Simulation summary

InCo2Sb (P-6m2) was studied in revPBE (remark: doubtful: it includes the strain energy of another functional's geometry), where its E_form equals 0.1 eV/atom. A 2D sheet of ZrHfS4 (uniaxial strain of +1% in the sheet plane, transverse to the shortest primitive vector) was studied in GLLB-SC, where its directional harmonic mean hole mass ⟨1/mh*⟩⁻¹ equals 0.317 m_e. SnCu2Ag (R3m) was studied in PBEsol, where its mean atomic volume equals 15 A^3/atom. GaAlSe2Te (R3m) was studied in MACE-MPA-0 (machine-learned potential) (remark: doubtful: it includes the strain energy of another functional's geometry), where its E_form equals -0.5 eV/atom. SbPbPO6 (P312) was studied in MACE-MPA-0 (machine-learned potential), where its second-order elastic constant C44 equals 38.18 GPa, its Poisson's ratio (Hill) equals 0.292, its polycrystalline longitudinal sound velocity equals 5.279 km/s, its polycrystalline shear wave velocity equals 2.860 km/s and its ΘD (elastic) equals 400.3 K. Within PBEsol, Ba2SrTi3O9 (P-3m1) is found to have a CBM effective mass of 0.56 m_e. Within WC, Li6Se2ClI (P4/mmm) (remark: doubtful: it includes the strain energy of another functional's geometry) is found to have an E_form of -1.2 eV/atom. Within GW (G0W0@PBE), SnRbBr3 (Pm-3m) is found to have a calculated Eg^dir of 1.245 eV. Within WC, a 2D sheet of CdSeMoO6 (-3% in-plane biaxial strain) is found to have a calculated Eg^dir of 3.062 eV. Within HSE06, SnSSe (P63mc) is found to have a calculated band gap Eg of 0.0 eV. Experimentally, SnSSe (alloy, P-3m1) has a band gap of 1.59 eV (nanostructure, diffuse reflectance). InAsS2 (P-6m2) was studied in PBE, where its mean atomic volume equals 24 A^3/atom. AlB5N6 (P-62m) (+3% strain applied along the [1-100] axis) was studied in r²SCAN+D3(BJ), where its mean atomic volume equals 10 A^3/atom. AlB5P6 (Amm2) was studied in LDA (remark: doubtful: it includes the strain energy of another functional's geometry), where its E_form equals 0.2 eV/atom. Within r²SCAN, Co3RuNb2 (P63/mmc) is found to have a DOS within ~0.4 eV of EF of 1.152 states/eV per atom, a spin polarization ratio near the Fermi energy of -15.02 % and a largest local spin magnetic moment μ_spin of 1.527 Bohr magnetons. HfZrO4 (P-4m2) was studied in LDA, where its energy relative to the ordered Pmmn structure equals 0.118 meV/atom. Within PET-OMat-S (machine-learned potential), fluorite-type PtSn2 (Fm-3m) (-2.4% biaxial strain in the (001) plane) is found to have a mean atomic volume of 23 A^3/atom. Experiment gives unstrained PtSn2 (Fm-3m) a volume of 22.25 Å³/atom (diffraction).